First-principles data

VTiSi₄ in F222, #22 by GGA-PBE → volume per atom 13.4 Å³ per atom
nickel disilicide in Fm3̄m, #225 by CHGNet 0.3.0 (machine-learned potential) → volume per atom 13.1 Å³ per atom [lab value: volume 13.17 Å³/atom (diffraction)]